Relaxed structures from a DFT study of Mn on Li's site in LiTaO3 (R3c)

They can include metastable forms and reference structures, such as a clean host or a free molecule. Learned potentials proposed many of the starting structures, and made any amorphous part.

A periodic cell (Li15MnO48Ta16, charge +5, net moment 1 μB), relaxed in DD-RSH-CAM:
80
Lattice="5.1374 -8.8982 0 -5.1374 -8.8982 0 -5.1374 -2.9661 -9.201" pbc="T T T"
Li -7.614 -16.282 -9.182
Li -5.145 -11.947 -9.19
Mn -0.024 -11.759 -8.776
Ta -5.136 -14.834 -8.466
Ta -7.531 -10.268 -8.472
Ta -2.667 -10.277 -8.523
Ta -5.119 -6.072 -8.477
O -4.262 -19.565 -7.605
O -1.439 -11.693 -7.615
O -4.552 -4.249 -7.637
O -4.087 -16.116 -7.521
O -6.768 -15.082 -7.52
O -1.603 -15.016 -7.518
O -4.543 -13.296 -7.519
O -6.712 -11.666 -7.514
O -4.153 -10.628 -7.481
O -1.963 -8.852 -7.506
O -7.033 -8.833 -7.465
O -4.126 -7.225 -7.476
Li -5.161 -17.751 -6.994
Li -2.603 -13.366 -6.983
Li -7.649 -13.346 -6.95
Li -5.095 -8.919 -6.723
Ta -2.581 -16.315 -6.159
Ta -5.111 -11.894 -6.159
Ta -2.564 -7.388 -6.157
Ta 0.007 -11.875 -5.981
O -3.613 -17.605 -5.212
O -3.207 -14.799 -5.186
O -0.966 -13.219 -5.168
O -6.147 -13.142 -5.17
O -3.484 -12.138 -5.201
O -5.708 -10.336 -5.234
O -0.677 -10.342 -5.189
O -3.592 -8.672 -5.213
O -6.099 -7.65 -5.194
O -0.94 -7.614 -5.179
O -3.163 -5.852 -5.207
O -3.489 -3.136 -5.147
Li -5.159 -14.804 -4.659
Li -2.67 -10.375 -4.747
Li -7.635 -10.318 -4.699
Li -5.08 -6.015 -4.623
Ta -2.576 -13.468 -3.906
Ta -5.146 -8.907 -3.879
Ta -0.073 -8.829 -3.914
Ta -2.523 -4.426 -3.862
O -1.656 -18.059 -2.938
O -1.559 -14.689 -2.856
O -4.178 -13.59 -2.889
O 0.985 -13.619 -2.859
O -1.899 -11.896 -2.904
O -4.112 -10.212 -2.93
O 0.908 -10.222 -2.921
O -1.659 -9.096 -2.859
O -4.514 -7.401 -2.899
O 0.606 -7.383 -2.882
O -1.524 -5.731 -2.888
O -1.936 -2.919 -2.838
Li -5.111 -11.9 -2.506
Li -2.568 -7.346 -2.498
Li -2.57 -16.356 -2.401
Li 0.018 -11.965 -2.239
Ta -2.502 -10.557 -1.758
Ta 2.353 -10.328 -1.738
Ta 0.056 -14.828 -1.614
Ta 0.008 -5.925 -1.635
O -0.565 -13.349 -0.602
O -3.665 -11.582 -0.623
O 1.556 -11.626 -0.611
O -1.004 -10.631 -0.603
O 1.973 -8.835 -0.633
O -0.991 -7.242 -0.592
O -3.473 -6.264 -0.613
O 1.661 -6.134 -0.618
O -0.606 -4.37 -0.609
O -0.851 -16.287 -0.49
O -3.467 -8.912 -0.505
O -0.91 -1.393 -0.499
Li 2.513 -13.269 -0.038

A periodic cell (Li15MnO48Ta16, charge +4, net moment 2 μB), relaxed in DD-RSH-CAM:
80
Lattice="5.1374 -8.8982 0 -5.1374 -8.8982 0 -5.1374 -2.9661 -9.201" pbc="T T T"
Li -2.645 -16.292 -9.172
Mn 0.035 -11.96 -8.826
Ta -5.139 -14.821 -8.47
Ta -7.61 -10.374 -8.526
Ta -2.707 -10.32 -8.463
Ta -5.177 -6.085 -8.531
O -4.301 -19.62 -7.649
O -1.44 -11.713 -7.631
O -4.555 -4.324 -7.616
O -4.117 -16.105 -7.511
O -6.759 -15.074 -7.513
O -1.624 -15.085 -7.513
O -4.531 -13.274 -7.528
O -6.698 -11.67 -7.505
O -4.207 -10.582 -7.464
O -7.159 -8.902 -7.495
O -1.931 -8.871 -7.537
O -4.129 -7.204 -7.486
Li -7.671 -13.356 -6.986
Li -2.583 -13.4 -6.967
Li -5.146 -17.752 -6.944
Li -5.172 -8.88 -6.744
Ta -2.602 -16.327 -6.161
Ta -5.123 -11.877 -6.158
Ta -2.557 -7.39 -6.161
Ta -0.008 -11.86 -6.008
O -3.628 -17.613 -5.208
O -3.173 -14.799 -5.175
O -6.122 -13.179 -5.188
O -0.978 -13.2 -5.175
O -3.496 -12.118 -5.204
O -0.668 -10.353 -5.161
O -5.728 -10.348 -5.207
O -3.587 -8.685 -5.226
O -6.096 -7.681 -5.238
O -0.953 -7.65 -5.178
O -3.159 -5.852 -5.211
O -3.485 -3.141 -5.196
Li -5.116 -14.862 -4.656
Li -5.11 -6.02 -4.717
Li -2.654 -10.373 -4.601
Li -7.666 -10.298 -4.63
Ta -2.58 -13.39 -3.865
Ta -5.128 -8.89 -3.882
Ta -0.048 -8.879 -3.861
Ta -2.466 -4.408 -3.91
O -4.525 -7.318 -2.96
O -1.611 -17.995 -2.91
O -4.202 -13.59 -2.886
O 0.969 -13.462 -2.922
O -1.975 -11.839 -2.885
O -4.107 -10.182 -2.93
O 1.033 -10.139 -2.862
O 0.593 -7.355 -2.901
O -1.565 -5.727 -2.887
O -1.903 -2.903 -2.877
O -1.567 -14.659 -2.843
O -1.633 -9.113 -2.845
Li -2.625 -16.333 -2.486
Li -5.087 -11.849 -2.401
Li -2.59 -7.406 -2.425
Li -0.01 -11.765 -2.245
Ta 0.145 -14.664 -1.748
Ta -2.59 -10.463 -1.606
Ta 2.553 -10.349 -1.617
Ta 0.001 -5.946 -1.633
O -0.57 -13.325 -0.611
O -3.611 -11.716 -0.622
O 1.587 -11.611 -0.594
O -0.98 -10.62 -0.604
O 2.048 -8.782 -0.626
O -1.029 -7.266 -0.627
O -3.518 -6.192 -0.638
O 1.637 -6.168 -0.597
O -0.66 -4.413 -0.619
O -0.774 -16.33 -0.524
O -3.427 -8.949 -0.507
O -0.847 -1.514 -0.52
Li -2.496 -13.329 -0.002
Li 0 -8.984 -0.031

A periodic cell (Li15MnO48Ta16, charge +3, net moment 3 μB), relaxed in DD-RSH-CAM with forces of up to 0.12 eV/Å left:
80
Lattice="5.1374 -8.8982 0 -5.1374 -8.8982 0 -5.1374 -2.9661 -9.201" pbc="T T T"
Li -7.654 -16.268 -9.195
Mn 0.005 -11.866 -8.875
Ta -5.138 -14.829 -8.473
Ta -7.597 -10.363 -8.523
Ta -2.637 -10.299 -8.519
Ta -5.174 -6.037 -8.524
O -4.276 -19.601 -7.645
O -1.434 -11.701 -7.642
O -4.559 -4.288 -7.645
O -4.115 -16.114 -7.513
O -6.761 -15.067 -7.515
O -1.631 -15.068 -7.52
O -4.529 -13.295 -7.52
O -6.682 -11.673 -7.515
O -4.141 -10.624 -7.49
O -7.132 -8.893 -7.492
O -1.954 -8.842 -7.526
O -4.134 -7.174 -7.492
Li -5.146 -17.767 -6.959
Li -2.583 -13.372 -6.965
Li -7.674 -13.349 -6.956
Li -5.134 -8.899 -6.778
Ta -2.592 -16.318 -6.16
Ta -5.119 -11.888 -6.159
Ta -2.557 -7.392 -6.159
Ta 0.002 -11.866 -6.033
O -3.62 -17.612 -5.212
O -3.178 -14.796 -5.182
O -0.976 -13.195 -5.181
O -6.141 -13.15 -5.179
O -3.485 -12.124 -5.208
O -5.719 -10.337 -5.236
O -0.658 -10.349 -5.186
O -3.59 -8.684 -5.232
O -6.092 -7.663 -5.23
O -0.951 -7.641 -5.177
O -3.164 -5.849 -5.216
O -3.494 -3.148 -5.183
Li -5.137 -14.83 -4.654
Li -2.644 -10.374 -4.617
Li -7.657 -10.32 -4.616
Li -5.102 -6.002 -4.614
Ta -2.57 -13.39 -3.861
Ta -5.138 -8.898 -3.89
Ta -0.031 -8.879 -3.861
Ta -2.537 -4.432 -3.858
O -4.524 -7.354 -2.95
O -1.637 -18.034 -2.948
O -1.567 -14.658 -2.856
O -4.201 -13.586 -2.895
O 0.967 -13.584 -2.881
O -1.973 -11.836 -2.884
O -4.108 -10.193 -2.944
O 1.011 -10.166 -2.88
O -1.634 -9.107 -2.858
O 0.61 -7.363 -2.896
O -1.543 -5.741 -2.893
O -1.93 -2.921 -2.865
Li -2.571 -16.351 -2.398
Li -5.105 -11.849 -2.41
Li -2.596 -7.393 -2.412
Li 0.002 -11.866 -2.25
Ta 0.058 -14.819 -1.605
Ta -2.581 -10.442 -1.611
Ta 2.531 -10.342 -1.608
Ta 0.004 -5.935 -1.632
O -0.578 -13.335 -0.603
O -3.616 -11.691 -0.63
O 1.575 -11.629 -0.598
O -0.985 -10.618 -0.598
O 1.966 -8.809 -0.638
O -1.007 -7.26 -0.621
O -3.473 -6.183 -0.631
O 1.654 -6.143 -0.618
O -0.641 -4.392 -0.624
O -0.839 -16.298 -0.539
O -3.42 -8.913 -0.54
O -0.873 -1.481 -0.538
Li 2.505 -13.328 0.001
Li 0.023 -8.964 -0.004

A periodic cell (Li15MnO48Ta16, charge +2, net moment 4 μB), relaxed in DD-RSH-CAM with forces of up to 0.15 eV/Å left:
80
Lattice="5.1374 -8.8982 0 -5.1374 -8.8982 0 -5.1374 -2.9661 -9.201" pbc="T T T"
Li -7.665 -16.296 -9.187
Li -2.615 -16.305 -9.195
Li -5.116 -11.921 -9.198
Mn 0.003 -11.884 -8.985
Ta -5.14 -14.83 -8.469
Ta -7.604 -10.369 -8.518
Ta -2.643 -10.346 -8.456
Ta -5.165 -6.024 -8.518
O -4.267 -19.605 -7.674
O -4.582 -4.314 -7.649
O -4.115 -16.117 -7.513
O -6.765 -15.058 -7.516
O -1.629 -15.064 -7.525
O -4.535 -13.289 -7.52
O -6.698 -11.675 -7.499
O -1.584 -11.65 -7.482
O -4.213 -10.594 -7.494
O -7.115 -8.872 -7.504
O -1.966 -8.834 -7.528
O -4.133 -7.188 -7.498
Li -5.143 -17.787 -6.967
Li -2.596 -13.352 -6.921
Li -7.707 -13.343 -6.921
Li -5.146 -8.893 -6.794
Ta -2.579 -16.313 -6.167
Ta -5.134 -11.885 -6.153
Ta -2.555 -7.402 -6.163
Ta -0.024 -11.869 -6.085
O -3.595 -17.614 -5.221
O -3.176 -14.786 -5.202
O -6.15 -13.155 -5.184
O -0.984 -13.193 -5.188
O -3.503 -12.116 -5.205
O -5.735 -10.338 -5.218
O -0.618 -10.33 -5.207
O -3.584 -8.689 -5.225
O -6.081 -7.657 -5.228
O -0.937 -7.633 -5.196
O -3.171 -5.862 -5.22
O -3.511 -3.177 -5.211
Li -5.134 -14.819 -4.635
Li -7.676 -10.353 -4.61
Li -2.606 -10.376 -4.597
Li -5.108 -5.985 -4.587
Ta -2.565 -13.377 -3.865
Ta -5.141 -8.903 -3.88
Ta -0.007 -8.87 -3.881
Ta -2.553 -4.447 -3.861
O -1.633 -18.028 -2.931
O -1.565 -14.655 -2.869
O -4.197 -13.576 -2.902
O 0.951 -13.588 -2.893
O -1.945 -11.834 -2.922
O -4.104 -10.189 -2.932
O 1.017 -10.169 -2.894
O -1.613 -9.129 -2.913
O -4.526 -7.362 -2.934
O 0.619 -7.355 -2.904
O -1.549 -5.74 -2.895
O -1.949 -2.919 -2.885
Li -5.11 -11.847 -2.379
Li -2.558 -16.339 -2.309
Li -0.003 -11.872 -2.265
Li -2.587 -7.427 -2.346
Ta 0.036 -14.827 -1.589
Ta -2.55 -10.423 -1.605
Ta 2.522 -10.357 -1.607
Ta 0.026 -5.931 -1.615
O -0.909 -16.254 -0.571
O -0.588 -13.333 -0.599
O -3.597 -11.67 -0.624
O 1.58 -11.65 -0.598
O -0.933 -10.639 -0.626
O -3.18 -8.871 -0.633
O 1.959 -8.826 -0.618
O -0.986 -7.231 -0.606
O -3.488 -6.176 -0.625
O 1.647 -6.152 -0.614
O -0.629 -4.379 -0.636
O -0.897 -1.536 -0.583

A periodic cell (Li15MnO48Ta16, charge +1, net moment 5 μB), relaxed in DD-RSH-CAM:
80
Lattice="5.1374 -8.8982 0 -5.1374 -8.8982 0 -5.1374 -2.9661 -9.201" pbc="T T T"
Li -7.683 -16.303 -9.183
Li -2.59 -16.305 -9.187
Li -5.128 -11.889 -9.188
Ta -5.138 -14.831 -8.464
Ta -7.643 -10.354 -8.475
Ta -2.624 -10.343 -8.476
Ta -5.145 -6.003 -8.477
O -4.178 -19.536 -7.552
O -4.555 -4.402 -7.554
O -4.12 -16.123 -7.506
O -6.764 -15.06 -7.509
O -1.627 -15.067 -7.508
O -4.521 -13.298 -7.513
O -6.685 -11.672 -7.504
O -1.54 -11.646 -7.546
O -4.205 -10.597 -7.5
O -7.074 -8.85 -7.502
O -1.957 -8.845 -7.513
O -4.128 -7.239 -7.496
Li -5.128 -17.805 -6.916
Li -2.565 -13.336 -6.91
Li -2.58 -4.452 -6.909
Li -5.135 -8.899 -6.816
Ta -2.571 -16.31 -6.167
Ta -5.138 -11.873 -6.167
Ta 0.001 -11.867 -6.154
Ta -2.56 -7.417 -6.167
O -3.576 -17.61 -5.213
O -3.184 -14.785 -5.207
O -6.143 -13.163 -5.202
O -1.012 -13.156 -5.221
O -3.507 -12.09 -5.212
O -5.74 -10.339 -5.209
O -0.606 -10.335 -5.226
O -3.577 -8.702 -5.205
O -6.083 -7.645 -5.204
O -0.937 -7.638 -5.202
O -3.18 -5.886 -5.218
O -3.509 -3.198 -5.222
Li -5.134 -14.829 -4.602
Li -7.694 -10.378 -4.598
Li -2.573 -10.377 -4.595
Li -5.131 -5.943 -4.598
Ta -2.576 -13.357 -3.887
Ta -5.138 -8.899 -3.872
Ta -0.003 -8.89 -3.888
Ta -2.56 -4.453 -3.887
O -1.614 -18.028 -2.895
O -1.554 -14.625 -2.915
O -4.196 -13.57 -2.91
O 0.944 -13.568 -2.917
O -1.947 -11.822 -2.921
O -4.125 -10.179 -2.891
O 1.008 -10.193 -2.914
O -1.614 -9.135 -2.92
O -4.53 -7.376 -2.898
O 0.622 -7.372 -2.912
O -1.56 -5.744 -2.905
O -1.964 -2.925 -2.924
Li -2.553 -16.314 -2.296
Li -5.147 -11.853 -2.307
Li 0 -11.863 -2.28
Li -2.575 -7.433 -2.296
Ta 0.019 -14.786 -1.6
Ta -2.535 -10.422 -1.6
Ta 2.522 -10.394 -1.601
Ta 0.002 -5.936 -1.601
O -1.028 -16.088 -0.629
O -0.609 -13.291 -0.614
O -3.579 -11.66 -0.602
O 1.55 -11.68 -0.611
O -0.93 -10.615 -0.611
O -3.138 -8.853 -0.634
O 1.975 -8.857 -0.609
O -0.996 -7.226 -0.608
O -3.519 -6.168 -0.604
O 1.622 -6.148 -0.608
O -0.616 -4.416 -0.611
O -0.961 -1.746 -0.629
Mn -5.133 -8.899 -0.035

A periodic cell (Li15MnO48Ta16, net moment 4 μB), relaxed in DD-RSH-CAM with forces of up to 0.11 eV/Å left:
80
Lattice="5.1374 -8.8982 0 -5.1374 -8.8982 0 -5.1374 -2.9661 -9.201" pbc="T T T"
Li -7.692 -16.288 -9.194
Li -2.572 -16.315 -9.17
Li -5.135 -11.871 -9.197
Ta -5.141 -14.826 -8.468
Ta -7.636 -10.374 -8.507
Ta -2.621 -10.338 -8.482
Ta -5.129 -6.014 -8.512
O -4.191 -19.524 -7.537
O -4.131 -16.119 -7.513
O -6.767 -15.056 -7.512
O -1.633 -15.063 -7.504
O -4.516 -13.297 -7.513
O -6.684 -11.681 -7.499
O -1.549 -11.647 -7.549
O -4.205 -10.593 -7.504
O -7.104 -8.861 -7.478
O -1.946 -8.85 -7.509
O -4.118 -7.254 -7.502
O -4.585 -4.413 -7.512
Li -5.112 -17.802 -6.9
Li -2.552 -13.347 -6.899
Li -5.152 -8.901 -6.854
Li -2.593 -4.456 -6.896
Ta -2.549 -16.301 -6.2
Ta -5.139 -11.877 -6.169
Ta 0.024 -11.86 -6.186
Ta -2.563 -7.42 -6.171
O -3.577 -17.591 -5.194
O -3.194 -14.786 -5.204
O -6.141 -13.168 -5.202
O -1.009 -13.127 -5.185
O -3.509 -12.082 -5.218
O -5.743 -10.34 -5.21
O -0.62 -10.339 -5.207
O -3.57 -8.707 -5.203
O -6.068 -7.639 -5.204
O -0.938 -7.634 -5.212
O -3.182 -5.886 -5.222
O -3.494 -3.197 -5.218
Li -5.123 -14.837 -4.59
Li -7.701 -10.371 -4.611
Li -2.56 -10.388 -4.588
Li -5.136 -5.924 -4.613
Ta -2.564 -13.378 -3.919
Ta -5.141 -8.892 -3.877
Ta 0.008 -8.905 -3.922
Ta -2.558 -4.452 -3.887
O -1.618 -18.024 -2.9
O -1.548 -14.642 -2.913
O -4.208 -13.57 -2.908
O 0.941 -13.565 -2.92
O -1.987 -11.841 -2.879
O -4.133 -10.172 -2.893
O 1.014 -10.208 -2.916
O -1.621 -9.131 -2.915
O -4.52 -7.376 -2.897
O 0.593 -7.391 -2.884
O -1.571 -5.747 -2.909
O -1.955 -2.928 -2.921
Li -5.129 -11.855 -2.294
Li -0.017 -11.869 -2.299
Li -2.559 -7.441 -2.282
Li 2.567 -7.419 -2.301
Ta 0.014 -14.793 -1.602
Ta -2.515 -10.407 -1.63
Ta 2.52 -10.395 -1.605
Ta 0.025 -5.925 -1.637
O -1.019 -16.098 -0.627
O -0.612 -13.293 -0.616
O 1.555 -11.684 -0.611
O -3.589 -11.629 -0.575
O -0.918 -10.61 -0.61
O 1.973 -8.857 -0.614
O -3.148 -8.838 -0.621
O -0.991 -7.204 -0.575
O -3.521 -6.158 -0.608
O 1.641 -6.147 -0.608
O -0.626 -4.42 -0.598
O -0.964 -1.74 -0.636
Mn -5.127 -8.91 -0.019

A periodic cell (Li15MnO48Ta16, charge +6), relaxed in DD-RSH-CAM with forces of up to 0.14 eV/Å left:
80
Lattice="5.1374 -8.8982 0 -5.1374 -8.8982 0 -5.1374 -2.9661 -9.201" pbc="T T T"
Li -5.268 -11.839 -9.192
Li -2.537 -7.525 -9.195
Li -7.622 -7.323 -9.195
Ta -5.137 -14.834 -8.468
Ta -2.699 -10.437 -8.385
Ta -7.691 -10.236 -8.382
Ta -5.025 -6.018 -8.384
O -1.566 -15.038 -7.471
O -6.733 -11.634 -7.477
O -1.963 -8.92 -7.468
O -4.102 -16.103 -7.447
O -6.755 -15.089 -7.447
O -4.549 -13.303 -7.445
O -1.633 -11.662 -7.351
O -4.25 -10.589 -7.42
O -7.042 -8.817 -7.424
O -4.113 -7.287 -7.428
O -4.49 -4.474 -7.368
O -4.139 -19.45 -7.35
Li -5.135 -8.899 -7.274
Li -5.158 -17.791 -6.97
Li -2.566 -13.373 -6.988
Li -7.684 -13.334 -6.998
Ta -0.002 -11.873 -6.267
Ta -2.635 -16.269 -6.161
Ta -5.143 -11.948 -6.168
Ta -2.496 -7.382 -6.164
O -3.204 -14.76 -5.168
O -6.163 -13.192 -5.169
Li -2.485 -10.465 -5.161
Li -7.826 -10.412 -5.165
O -0.911 -7.64 -5.162
O -3.543 -17.554 -5.121
O -1.002 -13.091 -5.078
O -3.577 -12.083 -5.115
O -5.83 -10.369 -5.125
O -0.554 -10.379 -5.079
O -3.525 -8.76 -5.125
O -6.066 -7.57 -5.119
O -3.156 -5.952 -5.118
Li -5.105 -5.825 -5.116
O -3.577 -3.224 -5.069
Li -0.001 -5.935 -4.506
Ta -5.139 -8.908 -4.162
Ta -2.584 -13.431 -3.893
Ta -0.073 -8.849 -3.889
Ta -2.489 -4.413 -3.895
Li 0.003 -11.865 -3.489
O 0.958 -13.55 -2.868
O -1.929 -11.85 -2.872
O 0.975 -10.196 -2.866
O -1.574 -14.656 -2.777
O -4.174 -13.597 -2.839
O -1.631 -9.098 -2.77
O 0.588 -7.373 -2.848
O -1.543 -5.712 -2.841
O -1.926 -2.93 -2.777
O -1.404 -17.962 -2.615
O -4.282 -10.034 -2.618
O -4.587 -7.597 -2.607
Li 2.489 -7.39 -2.354
Li -2.5 -7.349 -2.337
Li 0.019 -3.053 -2.338
Ta 0.069 -14.624 -1.677
Ta -2.427 -10.549 -1.681
Ta 2.355 -10.425 -1.68
Ta -0.001 -5.934 -1.56
Mn -5.139 -8.893 -1.258
O -0.739 -16.506 -0.623
O -3.658 -8.91 -0.63
O -1.085 -7.208 -0.553
O -0.562 -4.349 -0.556
O -0.751 -1.281 -0.635
O -0.622 -13.382 -0.467
O -3.59 -11.607 -0.548
O 1.616 -11.646 -0.478
O -0.999 -10.577 -0.475
O 2.033 -8.88 -0.549
O -3.563 -6.21 -0.547
O 1.642 -6.232 -0.544

A periodic cell (Li15MnO48Ta16, charge +6), relaxed in DD-RSH-CAM with forces of up to 0.18 eV/Å left:
80
Lattice="5.1374 -8.8982 0 -5.1374 -8.8982 0 -5.1374 -2.9661 -9.201" pbc="T T T"
Li -5.263 -11.831 -9.189
Li -2.545 -7.529 -9.192
Li -7.617 -7.331 -9.194
Ta -5.138 -14.835 -8.465
Ta -2.672 -10.424 -8.382
Ta -7.696 -10.266 -8.379
Ta -5.05 -6.004 -8.382
O -1.583 -15.038 -7.468
O -6.727 -11.645 -7.47
O -1.954 -8.907 -7.464
O -4.119 -16.113 -7.444
O -6.758 -15.071 -7.445
O -4.535 -13.312 -7.443
O -4.245 -10.597 -7.418
O -7.051 -8.817 -7.421
O -4.11 -7.28 -7.424
O -4.485 -4.467 -7.361
O -4.149 -19.449 -7.341
O -1.631 -11.67 -7.341
Li -5.136 -8.9 -7.246
Li -5.166 -17.794 -6.965
Li -2.563 -13.379 -6.983
Li -7.683 -13.328 -6.992
Ta -0.003 -11.875 -6.257
Ta -2.655 -16.282 -6.174
Ta -5.123 -11.959 -6.18
Ta -2.499 -7.357 -6.176
O -3.194 -14.766 -5.167
O -6.16 -13.181 -5.165
O -5.836 -10.363 -5.152
O -3.526 -8.769 -5.152
O -0.923 -7.643 -5.159
O -3.548 -17.556 -5.109
O -0.993 -13.099 -5.071
O -3.571 -12.087 -5.106
Li -2.487 -10.472 -5.139
Li -7.829 -10.405 -5.139
O -0.565 -10.38 -5.075
O -6.056 -7.566 -5.148
O -3.155 -5.944 -5.108
Li -5.098 -5.824 -5.092
O -3.573 -3.212 -5.065
Li 0 -5.936 -4.496
Ta -5.14 -8.905 -4.225
Ta -2.574 -13.437 -3.89
Ta -0.085 -8.854 -3.888
Ta -2.488 -4.4 -3.892
Li 0.002 -11.863 -3.484
O 0.967 -13.535 -2.859
O -1.923 -11.864 -2.864
O 0.958 -10.192 -2.855
O -1.558 -14.682 -2.79
O -4.159 -13.612 -2.837
O -1.66 -9.101 -2.78
O 0.568 -7.378 -2.844
O -1.54 -5.692 -2.836
O -1.911 -2.903 -2.787
O -1.43 -17.918 -2.633
O -4.31 -10.077 -2.631
O -4.528 -7.594 -2.627
Li -5.105 -11.987 -2.39
Li 2.454 -7.387 -2.408
Li -2.483 -7.324 -2.393
Ta 0.057 -14.601 -1.661
Ta -2.402 -10.551 -1.661
Ta 2.342 -10.447 -1.663
Ta -0.001 -5.936 -1.551
Mn -5.136 -8.897 -1.49
O -1.095 -7.194 -0.552
O -0.546 -4.346 -0.559
O -0.853 -16.339 -0.542
O -0.642 -13.349 -0.477
O 1.597 -11.677 -0.483
O -3.588 -11.562 -0.531
O -0.964 -10.575 -0.479
O -3.447 -8.887 -0.543
O 2.079 -8.906 -0.533
O -3.609 -6.229 -0.529
O 1.637 -6.247 -0.544
O -0.834 -1.473 -0.549

A periodic cell (Li15MnO48Ta16, charge +4, net moment 2 μB), relaxed in HSE06 with forces of up to 0.17 eV/Å left:
80
Lattice="5.1374 -8.8982 0 -5.1374 -8.8982 0 -5.1374 -2.9661 -9.201" pbc="T T T"
Li -7.638 -16.289 -9.195
Li -2.645 -16.299 -9.158
Mn 0.023 -11.94 -8.845
Ta -5.141 -14.821 -8.464
Ta -7.602 -10.376 -8.519
Ta -2.7 -10.31 -8.463
Ta -5.179 -6.079 -8.525
O -4.296 -19.602 -7.64
O -1.455 -11.718 -7.625
O -4.543 -4.316 -7.625
O -4.122 -16.122 -7.513
O -6.773 -15.056 -7.514
O -1.637 -15.068 -7.513
O -4.512 -13.27 -7.534
O -6.7 -11.69 -7.504
O -4.209 -10.571 -7.466
O -7.133 -8.895 -7.498
O -1.912 -8.86 -7.537
O -4.137 -7.219 -7.486
Li -7.68 -13.354 -6.982
Li -2.582 -13.395 -6.959
Li -5.144 -17.753 -6.937
Li -5.167 -8.881 -6.74
Ta -2.602 -16.328 -6.159
Ta -5.118 -11.878 -6.157
Ta -2.557 -7.391 -6.159
Ta -0.008 -11.864 -6.019
O -3.619 -17.633 -5.211
O -3.191 -14.796 -5.181
O -6.118 -13.192 -5.19
O -0.97 -13.219 -5.179
O -3.48 -12.106 -5.206
O -0.684 -10.353 -5.167
O -5.742 -10.345 -5.211
O -3.577 -8.7 -5.224
O -6.084 -7.67 -5.24
O -0.938 -7.634 -5.183
O -3.177 -5.85 -5.214
O -3.476 -3.129 -5.2
Li -5.111 -6.022 -4.717
Li -5.115 -14.86 -4.65
Li -2.65 -10.375 -4.587
Li -7.666 -10.304 -4.625
Ta -2.578 -13.39 -3.867
Ta -5.129 -8.893 -3.883
Ta -0.05 -8.88 -3.864
Ta -2.473 -4.413 -3.908
O -4.511 -7.319 -2.963
O -1.622 -17.989 -2.914
O -4.21 -13.576 -2.888
O 0.958 -13.461 -2.915
O -1.954 -11.836 -2.891
O -4.111 -10.198 -2.932
O 1.021 -10.159 -2.867
O 0.61 -7.353 -2.904
O -1.574 -5.742 -2.886
O -1.887 -2.903 -2.88
O -1.579 -14.677 -2.843
O -1.643 -9.099 -2.848
Li -2.621 -16.34 -2.482
Li -5.086 -11.849 -2.395
Li -2.592 -7.406 -2.415
Li -0.01 -11.77 -2.236
Ta 0.128 -14.674 -1.738
Ta -2.584 -10.463 -1.606
Ta 2.545 -10.36 -1.622
Ta 0 -5.943 -1.631
O -0.593 -13.322 -0.608
O -3.606 -11.723 -0.623
O 1.59 -11.631 -0.595
O -0.964 -10.607 -0.609
O 2.038 -8.782 -0.63
O -1.021 -7.282 -0.63
O -3.515 -6.187 -0.632
O 1.65 -6.148 -0.601
O -0.677 -4.407 -0.619
O -0.777 -16.338 -0.521
O -3.43 -8.938 -0.521
O -0.846 -1.507 -0.532
Li 0.003 -8.983 -0.023

A periodic cell (Li15MnO48Ta16, charge +4, net moment 2 μB), relaxed in DD-RSH-CAM with forces of up to 0.21 eV/Å left:
80
Lattice="5.1374 -8.8982 0 -5.1374 -8.8982 0 -5.1374 -2.9661 -9.201" pbc="T T T"
Li -7.648 -16.259 -9.164
Mn -0.086 -11.842 -8.835
Ta -5.13 -14.831 -8.467
Ta -7.578 -10.293 -8.466
Ta -2.675 -10.271 -8.522
Ta -5.178 -6.023 -8.526
O -4.565 -4.258 -7.65
O -4.284 -19.59 -7.636
O -1.459 -11.69 -7.622
O -4.094 -16.124 -7.522
O -6.753 -15.07 -7.511
O -1.621 -15.055 -7.504
O -4.535 -13.292 -7.518
O -6.716 -11.68 -7.524
O -4.168 -10.613 -7.483
O -7.062 -8.858 -7.47
O -1.97 -8.837 -7.517
O -4.129 -7.149 -7.494
Li -5.169 -17.757 -6.96
Li -2.589 -13.367 -6.997
Li -7.667 -13.358 -6.945
Li -5.1 -8.878 -6.75
Ta -2.581 -16.322 -6.159
Ta -5.119 -11.888 -6.158
Ta -2.561 -7.378 -6.158
Ta 0.009 -11.862 -6.011
O -3.612 -17.609 -5.21
O -3.211 -14.799 -5.189
O -0.974 -13.209 -5.197
O -6.149 -13.148 -5.179
O -3.488 -12.129 -5.206
O -5.721 -10.341 -5.228
O -0.663 -10.346 -5.18
O -3.605 -8.672 -5.239
O -6.098 -7.653 -5.199
O -0.956 -7.642 -5.17
O -3.164 -5.841 -5.21
O -3.496 -3.137 -5.156
Li -5.173 -14.835 -4.656
Li -2.656 -10.359 -4.727
Li -7.653 -10.315 -4.596
Li -5.081 -6.005 -4.632
Ta -2.584 -13.454 -3.908
Ta -5.137 -8.911 -3.883
Ta -0.025 -8.874 -3.866
Ta -2.527 -4.416 -3.857
O -4.075 -10.212 -2.958
O -1.628 -18.041 -2.933
O -1.566 -14.69 -2.87
O -4.178 -13.573 -2.887
O 0.98 -13.616 -2.861
O -1.869 -11.895 -2.921
O 1.01 -10.163 -2.879
O -4.505 -7.394 -2.911
O 0.605 -7.358 -2.887
O -1.528 -5.732 -2.898
O -1.937 -2.918 -2.85
O -1.633 -9.107 -2.848
Li -2.556 -7.359 -2.502
Li -2.58 -16.369 -2.393
Li -5.121 -11.849 -2.417
Li 0.096 -11.903 -2.245
Ta -2.494 -10.583 -1.747
Ta 0.036 -14.826 -1.616
Ta 2.515 -10.324 -1.6
Ta -0.002 -5.926 -1.63
O -0.569 -13.354 -0.596
O -3.605 -11.651 -0.637
O 1.568 -11.632 -0.603
O -0.978 -10.632 -0.605
O 1.942 -8.8 -0.63
O -1.02 -7.234 -0.6
O -3.491 -6.263 -0.621
O 1.647 -6.118 -0.61
O -0.635 -4.367 -0.631
O -0.878 -16.304 -0.523
O -3.476 -8.955 -0.526
O -0.901 -1.456 -0.505
Li 2.5 -13.298 -0.027
Li -0.009 -8.969 -0.015
